{"formula": "Li2Ta2Se3S", "sg": "P3m1", "xc": "r2SCAN meta-GGA", "remark": "without LO-TO splitting", "top optical phonon [cm-1]": 425}
{"formula": "ordered ZnSe0.2Te0.8", "sg": "I-4m2", "xc": "Stillinger-Weber (force field)", "shear modulus (Hill average) [GPa]": 23.71, "Young's modulus (Hill average) [GPa]": 62.76, "elastic constant C11 [GPa]": 92.94, "elastic constant C12 [GPa]": 39.13, "elastic constant C13 [GPa]": 46.70, "elastic constant C33 [GPa]": 83.15}
{"formula": "In2CF2", "sg": "R-3m", "xc": "SevenNet-l3i5+D3(BJ) (machine-learned potential)", "remark": "without LO-TO splitting", "top optical phonon [cm-1]": 373}
{"formula": "beta-KrF2", "sg": "P42/mnm", "case": "at 2 GPa", "xc": "SevenNet-l3i5+D3(BJ) (machine-learned potential)", "volume [Å³/atom]": 19.2}
{"formula": "C2N2Se3", "sg": "Pnma", "case": "external pressure of 2 GPa", "xc": "r²SCAN+D4", "mean electron mass [m_e]": 0.63}
{"formula": "UAuSb2", "sg": "P4/nmm", "case": "+2% isotropic strain within the (001) plane", "xc": "DFT (PBEsol)", "strain normal to the (001) plane [%]": -1.934}
{"formula": "BaAsF", "sg": "Cmcm", "xc": "SevenNet-l3i5 (machine-learned potential)", "remark": "doubtful: it relaxed to a cell whose proportions differ from the given one's by over 8%; without LO-TO splitting", "top optical phonon [cm-1]": 228}
{"formula": "Sr2Ti3O8", "sg": "C2/m", "xc": "HSE06 hybrid DFT", "energy of formation [eV/atom]": -3.28}
{"formula": "KVCl6", "sg": "F-43m", "case": "ε_[111] = +1%, uniaxial", "xc": "r2SCAN meta-GGA", "remark": "doubtful", "hole mass (harmonic mean over directions) [m_e]": 1.626}
{"formula": "Cu4O3", "sg": "I4_1/amd", "case": "-0.8% isotropic strain within the (110) plane", "xc": "HSE06 hybrid DFT", "net moment [μB/atom]": 0.29}
{"formula": "Ba3ZnAs2O", "sg": "P4/mmm", "xc": "SevenNet-l3i5 (machine-learned potential)", "lowest optical phonon at the zone centre (negative if imaginary) [cm⁻¹]": -132.8}
{"formula": "Ca2MgAg4Zn3", "sg": "P-4m2", "xc": "HSE06 hybrid DFT", "density of states within about 0.2 eV of the Fermi level [states/eV per atom]": 0.348}
{"formula": "CuPt", "sg": "Pmma", "xc": "EAM (force field)", "shear modulus (Hill average) [GPa]": 35.34, "Young's modulus (Hill average) [GPa]": 99.26, "Poisson's ratio (Hill average)": 0.404, "longitudinal speed of sound in a polycrystal [km/s]": 3.607, "transverse speed of sound in a polycrystal [km/s]": 1.447, "elastic Debye temperature [K]": 209.0, "expt.": "CuPt (R-3m): Debye temperature = 314 K (from the low-temperature heat capacity, on a sample with 50.44 at.% Pt)"}
{"formula": "Ag2HgGeO4", "sg": "Ama2", "xc": "MACE-MPA-0 (machine-learned potential)", "highest zone-centre vibration of the computed cell [cm⁻¹]": 654.2, "energy relative to the Fmm2 order [meV/atom]": 12.33}
{"formula": "Cs2AuBi", "sg": "Cmcm", "case": "+3% isotropic strain within the (001) plane", "xc": "PET-OMat-S (machine-learned potential)", "energy relative to the unstrained cell [meV/atom]": 4.935, "mean in-plane stress, positive in tension [GPa]": 0.519}
{"formula": "BeMnO2", "sg": "I-42d", "case": "on the lattice of BeCdO2", "xc": "mBJ", "largest spin moment on one atom [μB]": 4.478}